Computed values

Task: estimate the DFT (PBE) result for B1 cadmium oxide.
Answer: V/N 13.5 A^3/atom
Experiment gives it a volume of 12.94 Å³/atom (diffraction).

Task: estimate the MACE-MPA-0 (machine-learned potential) result for NiAs-type nickel(II) telluride.
Answer: V/N 18.7 A^3/atom
Measurements on it find a volume of 18.15 Å³/atom (diffraction).

Task: estimate the DFT (PBEsol) result for Mg3BiAs (C2/m).
Answer: V/N 24.4 A^3/atom

Task: estimate the DFT (PBE) result for akimotoite (MgSiO3) (R-3) (at 3 GPa).
Answer: V/N 8.9 A^3/atom
In experiments on MgSiO3 (R-3) at ambient pressure, the volume is 8.75 Å³/atom (diffraction).

Q: What does PET-OMAD-S (machine-learned potential) give for B2 LaIn?
A: The V/N is 29.3 A^3/atom.

Q: What does DFT (PBEsol) give for AuPd₂In (No. 164)?
A: The V/N is 16.7 A^3/atom.

Q: What does GFN1-xTB (tight binding) give for B3 aluminum phosphide (-1% biaxial strain in the (001) plane)?
A: The V/N is 21.3 A^3/atom.

Q: What does DFT (PBEsol) give for GaAl₂N₃ (No. 156) (-2% biaxial strain in the (0001) plane)?
A: The V/N is 10.4 A^3/atom.

Q: What does DFT (LDA) give for YCu (No. 221)?
A: The V/N is 19.4 A^3/atom.

Q: What does GFN1-xTB (tight binding) give for α-gallium oxide (No. 167)?
A: The V/N is 10.4 A^3/atom.
In experiments on Ga2O3 (C2/m), the volume is 10.44 Å³/atom (273 K, diffraction).

Task: estimate the PET-OMat-S+D3(BJ) (machine-learned potential) result for wurtzite ZnO (P63mc) (+2.25% biaxial strain in the (0001) plane).
Answer: V/N 12.4 A^3/atom
In the lab, unstrained ZnO (P63mc) shows a volume of 11.90 Å³/atom (293 K, diffraction).

Q: What does PET-OMAD-S (machine-learned potential) give for MoP (P-6m2) (+0.75% uniaxial strain along [1-100])?
A: The V/N is 14.1 A^3/atom.
When unstrained MoP (P-6m2) is measured, the volume is 14.35 Å³/atom (diffraction).

Task: estimate the GFN1-xTB (tight binding) result for zinc-blende silicon carbide (at 4 GPa).
Answer: V/N 11.1 A^3/atom
Experimentally, SiC (F-43m) at ambient pressure has a volume of 10.35 Å³/atom (diffraction).

Task: estimate the DFT (PBEsol) result for PdAgSn₂ (No. 164).
Answer: V/N 21.0 A^3/atom

Q: What does DFT (PBEsol) give for IrRhNiAl₃ (No. 99)?
A: The V/N is 12.8 A^3/atom.

Task: estimate the WC result for cubic perovskite cesium calcium fluoride.
Answer: V/N 17.8 A^3/atom